DFT results

## Al₆AuPtLa₂ (Cm), at 4 GPa
GGA-PBE results
average volume per atom: 20.0 A^3/atom

## NiCoGeSi (P2₁), -1.5% (100) biaxial strain
GGA-PBE results
average volume per atom: 11.8 A^3/atom

## CoFeTe₂ (Imm2)
GGA-PBEsol results
average volume per atom: 17.1 A^3/atom

## AlIn₂Sc₃N₆ (P3m1), -0.75% (0001) biaxial strain
GGA-PBEsol results
lattice parameter a: 3.139 angstrom
c: 15.53 angstrom
ρ: 5.957 g/cm3
average nearest-neighbor distance: 2.209 angstrom
shortest N–neighbor distance in the first coordination shell: 2.116 angstrom
maximum distance from N to its first-shell neighbors: 2.312 angstrom

## Ti₅C₂N₃ (R3̄m)
GGA-PBE results
ρ: 5.161 g/cm3
average nearest-neighbor distance: 2.133 angstrom
lattice parameter a: 3.029 angstrom
c: 37.10 angstrom
average distance from the Ti site to its 6 nearest neighbors: 2.142 angstrom

## Ti₂ZrHfO₈ (C222), +1.5% (001) biaxial strain
GGA-PBE results
remark: doubtful
hole effective mass mh* harmonically averaged over directions: 3.043 m_e

## hcp Cd
GGA-PBE results
average volume per atom: 22.7 A^3/atom
observed: volume 21.59 Å³/atom (diffraction)

## Ge3Sn3N8 (Pm)
HSE results
computed electronic band gap: 2.26 eV

## Ni₂Pt₃MnRu₂ (Cmmm)
PET-OMat-S (machine-learned potential) results
bulk modulus B0: 162 GPa

## Heusler Zn₂AgAu
GGA-PBE results
ρ: 11.23 g/cm3
average nearest-neighbor distance: 2.755 angstrom
lattice parameter a: 6.362 angstrom
average distance from the Ag site to its 8 nearest neighbors: 2.755 angstrom
observed: a = 6.294 Å (L2_1 Cu2MnAl type, slow cooled to room temperature)

## TiSiC₂ (P3m1)
GGA-PBEsol results
remark: doubtful: the k-points may have missed a band edge, or a crossing of bands
electron effective mass m*: 0.85 m_e

## Co₃NiSi₈ (R3̄m), at 7.5 GPa
GGA-PBE results
lattice parameter a: 3.745 angstrom
c: 36.80 angstrom
ρ: 5.129 g/cm3
average nearest-neighbor distance: 2.275 angstrom
average distance from the Ni site to its 8 nearest neighbors: 2.317 angstrom

## ZnSiO₃ (Ibam), +1.2% strain applied along the [001] axis
GGA-PBE results
average volume per atom: 14.4 A^3/atom
observed: unstrained ZnSiO3 (C2/c): volume 11.05 Å³/atom (diffraction)

## NiPt₃Si₄ (Pm), -2% (001) biaxial strain
revPBE results
average DOS within approximately ±0.2 eV of the Fermi level: 0.290 states/eV per atom

## WHfN₂ (P6̄m2), +1.5% strain applied along the [11̄00] axis
r²SCAN results
average DOS within approximately ±0.2 eV of the Fermi level: 0.309 states/eV per atom
strain energy: 1.708 meV atom⁻¹
σ (uniaxial, tension positive): 3.251 GPa

## cubic spinel In₂ZnO₄, -1% strain applied along the [111] axis
CHGNet 0.3.0 (machine-learned potential) results
strain energy: 0.485 meV atom⁻¹
σ (uniaxial, tension positive): -1.146 GPa

## In₄YN₅ (C2/m)
r²SCAN results
remark: without LO-TO splitting
highest optical phonon frequency at Γ: 579 cm^-1

## GaInPAs (R3m), -0.75% strain applied along the [0001] axis
GGA-PBEsol results
frequency of the lowest Γ-point optical mode (negative values denote imaginary frequencies): 53.42 cm^-1

## rock-salt PbTe (Fm-3m)
PBE0 results
computed electronic band gap: 1.51 eV
observed: band gap 0.3 eV (approximate)

## Nb₂O₅ (Pbam), +0.75% (001) biaxial strain
r²SCAN results
strain energy: 0.636 meV atom⁻¹
mean in-plane normal stress in the tension-positive convention: 0.807 GPa

## VCaBaO₄ (I4mm), -3% (100) biaxial strain
GGA-PBE results
spin polarization near the Fermi level: 85.23 %
maximum atom-resolved spin moment: 0.865 Bohr magnetons

## CoFeSeTe (Pmm2)
rev-vdW-DF2 results
maximum distance from Te to its first-shell neighbors: 2.472 angstrom

## ReMoW₂S₈ (P6̄m2)
HSE03 results
magnetization M: 0.08 μ_B/atom

## Pd₆SiGe₂ (P3), +0.8% (0001) biaxial strain
GGA-PBE results
average volume per atom: 15.2 A^3/atom